First-principles data

## Ag2FeSnS4 in Fmm2, #42
SevenNet-0 (machine-learned potential) results
volume: 23.1 Å³ per atom
experimental value: Ag2FeSnS4 (I-42m): volume 22.57 Å³/atom (diffraction)

## EuNi in Cmcm, #63
DFT-PBEsol results
net moment: 3.46 μB per atom

## InGa2Al3As6 in P3m1, #156, -1.6% uniaxial strain along [11-20]
r2SCAN+D3(BJ) results
computed band gap: 0.98 eV

## V3SnO8 in P2, #3, +2.25% biaxial strain in the (100) plane, other dimensions held
DFT-PBEsol results
net moment: 0.25 μB per atom

## TiSn3S8 in P3m1, #156
DFT (LDA) results
remark: doubtful: it includes the strain energy of another functional's geometry
energy of formation: -0.73 eV per atom

## Mo3IrN in Pm-3m, #221
DFT-PBEsol results
remark: without LO-TO splitting
top optical phonon: 658 cm⁻¹

## RuPdSb in F-43m, #216
DFT-r2SCAN results
density of states within about 0.2 eV of the Fermi level: 0.547 states/eV per atom
mean Fermi velocity: 5.520 10⁵ m/s

## Cd5ZnSSe5 in P3m1, #156, -2% biaxial strain in the (0001) plane
DFT-PBEsol results
mean electron mass: 0.06 electron masses

## Nb5Si3 in I4/mcm, #140, -2.4% biaxial strain in the (110) plane
DFT-PBEsol results
density of states within about 0.4 eV of the Fermi level: 0.425 states/eV per atom
energy relative to the unstrained cell: 24.55 meV/atom
mean in-plane stress, positive in tension: -10.75 GPa

## Cu4Mg2SiGeS8 in Amm2, #38
DFT (LDA) results
mean electron mass: 0.26 electron masses

## Cd5Zn2Se7 in R3m
LAK results
remark: doubtful: it includes the strain energy of another functional's geometry
energy of formation: -0.82 eV per atom

## HoSb2O4Cl in P4/mmm, #123
DFT-r2SCAN results
energy of formation: -2.27 eV per atom